DFT results

## WMo3S2Te6 (space group Pm)
SCAN results
remark: doubtful: it includes the strain energy of another functional's geometry
E_f: -0.37 eV atom⁻¹

## rhombohedral PbSnSTe (space group R3m), (11-20) surface plane, 6.5 Å thin film
r2SCAN+rVV10 results
remark: doubtful: it includes the strain energy of another functional's geometry
surface formation energy: 0.52 J/m^2

## orthorhombic CsRb₃Na₂O₆ (space group Pmm2)
MACE-MPA-0 (machine-learned potential) results
maximum phonon frequency at Γ (simulation cell): 827.2 cm^-1

## fcc Ru, (111) surface plane, 6.5 Å thin film
EAM (force field) results
surface formation energy: 2.67 J/m^2

## trigonal LaYO₃ (space group P3m1), neutral Y-site vacancy, calculated in a cell of 30 atoms
PBEsol results
avg. 1NN radial relaxation around the defect (+ outward, − inward): 0.222 angstrom
largest displacement of a host atom: 0.419 angstrom

## tetragonal ScHfCu₂ (space group P4/mmm), (110) surface plane, 6.8 Å thin film
PET-OMat-S (machine-learned potential) results
surface formation energy: 1.41 J/m^2

## WMo₂S₄Se₂, isolated sheet
PBE+rVV10L results
conduction band minimum below the vacuum level: 3.87 eV

## zinc blende MgO
PBE results
V/N: 12.3 Å3/atom
experiment: MgO (Fm-3m): volume 9.34 Å³/atom (diffraction)

## double perovskite Sr₂AlTaO₆, neutral Al antisite on the Ta site, relative to the pure elements, supercell of 40 atoms
PBEsol results
E_f: 4.82 eV

## tetragonal NiIn₂ (space group I4/mcm), (101) surface plane, 4.2 Å thin film
r2SCAN results
work function Φ: 4.17 eV

## monoclinic Ni₃Sn₄ (space group C2/m), (001) surface plane, 5.0 Å thin film
PBEsol results
N(E) within ~0.2 eV of E_F: 0.705 states/eV per atom

## trigonal VTaNbC₃ (space group P3m1), Hf substitutional on vanadium, 1 in every 4 substituted
r2SCAN results
lattice parameter a: 3.133 angstrom
length of lattice vector c: 7.620 angstrom
average of the 6 shortest interatomic distances from the doping site: 2.226 angstrom
relative change in volume per atom: 2.940 %

## orthorhombic HfTaN₂ (space group Amm2), Zr substitutional on Hf (site 2 of 2), dopant: Zr, 16.7%
optB86b-vdW results
N(E) within ~0.4 eV of E_F: 0.320 states/eV per atom

## BAlN2 (space group Pmn21), (010) surface, 5.0 Å film
r2SCAN results
work function Φ: 4.70 eV

## cubic Li₄Zn₃CdAs₄ (space group P-43m)
PBE results
crystal density: 4.737 g/cc
average nearest-neighbor distance: 2.599 angstrom
lattice parameter a: 6.064 angstrom
average bond length from Cd to its 4 closest atoms: 2.709 angstrom
average bond length from Zn to its 4 closest atoms: 2.599 angstrom

## rhombohedral GeSb₂Se₂Te₂ (space group R3m), neutral Ge antisite on the Se site (next to 3 Sb), relative to the pure elements, supercell of 28 atoms
rev-vdW-DF2 results
E_f: 0.85 eV